First-principles data

Formula  Space group  System  Method  Remark  Result  expt.
BaSnO$_3$  R$\bar{3}$  -  BLYP+D3  -  average volume per atom 17.3 Å³/atom  BaSnO3 (Pm-3m): volume 13.87 Å³/atom (diffraction)
MgGa$_2$GeO$_6$  R$\bar{3}$  -  MACE-MPA-0 (machine-learned potential)  -  E$_{form}$ -2.09 eV/atom  -
CoNi  P4/nmm  -  DFT (r2SCAN)  -  E$_{form}$ -0.01 eV/atom  -
chalcopyrite CuGaTe$_2$  -  -1.5% uniaxial strain along [100]  hybrid DFT (HSE06)  -  calculated VBM–CBM gap 1.33 eV  unstrained CuGaTe2 (I-42d): band gap 1.2 eV
Au$_5$Co  Cmmm  -  DFT-PBEsol  -  calculated density 17.98 g/cm³; average nearest-neighbour interatomic distance 2.790 angstrom; a 3.996 angstrom; unit-cell parameter b 12.03 angstrom; lattice constant c 4.010 angstrom; mean bond length between the Au site and its 12 nearest neighbours 2.838 angstrom  -
ScPS$_2$Se$_2$  P1  -  DFT-PBEsol  -  calculated density 3.460 g/cm³; average nearest-neighbour interatomic distance 2.175 angstrom; a 5.486 angstrom; unit-cell parameter b 5.490 angstrom; lattice constant c 6.068 angstrom; mean bond length between the Sc site and its 4 nearest neighbours 2.603 angstrom  -
In3BiTe4  I4/mmm  -  PET-MAD-S 1.6 (machine-learned potential)  without LO-TO splitting  top zone-centre optical mode 99 cm⁻¹  -
CoNi$_3$Cu$_2$  P$\bar{3}$m1  -  DFT (r2SCAN)  -  B$_0$ 196 GPa  -
C2N2Te4  P21/c  -  rVV10  without LO-TO splitting  top zone-centre optical mode 2096 cm⁻¹  -
Cu$_4$As$_6$N$_{12}$O  I$\bar{4}$3m  -  HSE03  -  max. atomic spin moment m$_s$ 0.633 Bohr magnetons  -
β-BeO  -  +2% biaxial strain in the (100) plane  mBEEF  -  hole effective mass (harmonic mean over directions) 2.566 m₀; median optical transition energy 15.21 eV; strain energy 7.525 meV atom⁻¹; mean biaxial stress (tension positive) 8.712 GPa  -
Rb$_4$CuAu$_3$O$_8$  Cm  at 1 GPa  DFT-PBEsol  doubtful  hole effective mass (harmonic mean over directions) 2.148 m₀  -
Ag2CuAsS4  Fmm2  -  DFT (r2SCAN)  -  calculated VBM–CBM gap 0.34 eV  -
ordered Ga$_{0.5}$Al$_{0.5}$As$_{0.25}$Sb$_{0.75}$  Fmm2  Aem2 order  DFT (r2SCAN)  -  E$_{form}$ -0.30 eV/atom  -
SiC  P3m1  -1% uniaxial strain along [1-100]  hybrid DFT (HSE06)  -  a 3.050 angstrom; lattice constant c 12.57 angstrom; calculated density 3.267 g/cm³; average nearest-neighbour interatomic distance 1.870 angstrom; minimum first-shell coordination distance d$_{min}$ of C 1.870 angstrom; maximum distance from C to its first-shell neighbors 1.888 angstrom  unstrained SiC (6H, P63mc): density 3.22 g/cm³ (ceramic, 298 K, hot-pressed SiC-N grade, minor sintering additives, about 0.6 wt% O)
Ti$_2$TaCu$_6$  P6/mmm  at 3 GPa  TM  -  mean density of states in a window of roughly ±0.2 eV centred on E$_F$ 0.478 states/eV per atom  -
Ga$_4$Bi$_3$N  Pm$\bar{3}$m  -  BEEF-vdW  -  lowest zone-center optical phonon frequency (negative if imaginary) -255.6 cm⁻¹  -
Ti$_7$Bi  I4/mmm  -  DFT (r2SCAN)  -  a 4.077 angstrom; lattice constant c 17.48 angstrom; calculated density 6.220 g/cm³; average nearest-neighbour interatomic distance 2.868 angstrom  -
ordered Zr$_{0.5}$Ti$_{0.5}$SeTe  P$\bar{3}$m1  -  DFT (r2SCAN)  doubtful: it includes the strain energy of another functional's geometry  E$_{form}$ -1.12 eV/atom  -
LaAu$_2$  Cmmm  -  BEEF-vdW  -  E$_{form}$ -0.81 eV/atom  -
MgFeO$_2$  P4/mmm  -  DFT-PBEsol  -  E$_{form}$ -1.77 eV/atom  -
SrLa$_2$Se$_2$F$_4$  I4/mmm  -  OFR2  -  average volume per atom 18.6 Å³/atom  -
Sr$_2$Pt$_3$AuPb$_4$  P$\bar{4}$m2  -  DFT (LDA)  -  calculated VBM–CBM gap 0.00 eV  -
CdGa$_2$S$_2$Se$_2$  P1  on the lattice of MnGa2S2Se2  DFT-PBEsol  -  B$_0$ 48 GPa  -